Simulation summary

## FeMgBaH6 (F-43m)
PBE0 results
computed band gap: 4.1 eV

## Ge5Si3 (P3m1), 6 GPa
Tersoff (force field) results
remark: without LO-TO splitting
highest Γ-point phonon frequency: 544 cm-1

## WS3 (P6/mmm)
r2SCAN results
DOS near EF (about ±0.4 eV): 0.461 states/eV per atom

## Cr3SnO8 (C2/m)
LDA results
remark: doubtful: the average over energy may be far from the value at the Fermi level itself, and can even change the other way
spin polarization near the Fermi level: 86.38 %

## HFeO2 (Pmn2_1)
TPSS results
magnetization M: 0.3 μB/atom

## RbCsGe2I6 (Pm)
PBEsol results
electron band mass: 0.52 m0

## TiFe2BaO6 (P4/mmm), in the BaFe2ZrO6 lattice
PBEsol results
remark: doubtful
DOS near EF (about ±0.2 eV): 0.637 states/eV per atom
spin polarization near the Fermi level: -73.35 %
maximum atom-resolved spin moment: 2.477 μ_B

## TaSn2ScO6 (Amm2)
PBE results
computed band gap: 2.3 eV

## Cd2MgSe3 (P3m1), P3m1 atomic arrangement with 17% mixed pairs
rSCAN results
computed band gap: 1.3 eV

## MoZrTi2C4 (C2/m), +2.25% isotropic strain within the (001) plane
PET-OMat-S (machine-learned potential) results
strain energy Es: 17.63 meV/atom
mean in-plane stress (negative in compression): 11.08 GPa

## ZnSiO3 (Ibam), initial structure: C2/c
r2SCAN results
energy relative to the Ibam phase: 0.000 meV/atom

## rutile TiO2 (P4_2/mnm), under uniaxial strain of -1% in the [100] direction
Buckingham (force field) results
cell volume per atom: 10 Å³/atom
observed: unstrained TiO2 (P42/mnm): volume 10.39 Å³/atom (diffraction)